* RbTlSnF6 (P3m1): HSE06@PBE calculated smallest valence-to-conduction band gap at the same k-point 6.420 eV
* CdZnAl4O8 (#8), under +2.25% shear between [010] and [100]: PBEsol mean nearest-neighbour distance 1.912 Å, shortest Zn–neighbor distance in the first coordination shell 1.945 Å, d_max from Zn to its first coordination shell 1.993 Å
* MnOsCoNi5 (Pmm2): revPBE magnetization M 0.8 μ_B/atom
* HgSbS2 (#166), same cell size and shape as AuSbS2: PBE mean nearest-neighbour distance 2.740 Å, mean distance d_avg of the 6 nearest atoms from the Hg site 2.797 Å
* Fe3Ag2Co3Ga2 (#99): MACE-MPA-0 (machine-learned potential) lowest ω_opt(Γ) (< 0 if imaginary) 45.34 cm-1
* In2AsSb (R3m): PBEsol formation energy -0.1 eV per atom
* HfZrSi2O8 (#6): SevenNet-l3i5 (machine-learned potential) average volume per atom 18 A^3/atom
* GaAlAsSb (#160): PBE formation energy -0.3 eV per atom
* Tl2ZnZrS4 (C2/m): PBE average volume per atom 24 A^3/atom
* kyanite (Al2SiO5) (P-1), at 1.5 GPa: PBEsol average electron effective mass 0.41 m₀
* CuSO4 (copper sulfate) (#216): PBE average volume per atom 20 A^3/atom [expt.: CuSO4 (Pnma): volume = 11.27 Å³/atom (100 K, diffraction)]
* TiNb3O8 (#71), under 8 GPa pressure: revPBE electronic density of states near the Fermi level (within about 0.4 eV) 0.516 states/eV per atom
* α-quartz SiO2 (P3121), +1% uniaxial strain along [0001]: PBEsol mean transverse strain ε_trans -0.112 %
* SrAl2Si2 (#164): PBE average volume per atom 23 A^3/atom
* PdPtGeSi (Pm), -3% biaxial strain in the (100) plane: PBE d_max from Si to its first coordination shell 2.978 Å, lattice strain perpendicular to the (100) planes 3.434 %
* ScAl5N6 (#12): PET-OMat-S+D3(BJ) (machine-learned potential) average volume per atom 9 A^3/atom
* KMnTa2O7 (#26): PBE+U average volume per atom 14 A^3/atom
* TiSi3O8 (#156): r2SCAN formation energy -3.1 eV per atom
* HfSn3S2Se6 (#156), -0.8% isotropic strain within the (0001) plane: PBE+D3(BJ) average volume per atom 24 A^3/atom
* GeSi2O6 (#21), under 3 GPa pressure: PBEsol lattice parameter along the a axis 5.105 Å, b-axis lattice constant 8.928 Å, unit-cell parameter c 5.645 Å, D_calc 2.902 g/cm³, mean nearest-neighbour distance 1.622 Å
* CeLiBi (#216): PBEsol electronic density of states near the Fermi level (within about 0.2 eV) 2.679 states/eV per atom, mean carrier speed at the Fermi energy 1.005 10⁵ m/s, spin polarization near EF 79.41 %, maximum local spin moment 1.055 μ_B
* wurtzite aluminum phosphide, under 1 GPa pressure: LDA calculated smallest valence-to-conduction band gap at the same k-point 2.321 eV [expt.: AlP (F-43m) at ambient pressure: smallest direct gap = 3.62 eV (experimental value from Madelung's handbook)]
* Ba2TiSnO6 (#225): AM05 calculated energy gap 2.6 eV
* AuFeTe2 (#8): PBEsol calculated energy gap 0.0 eV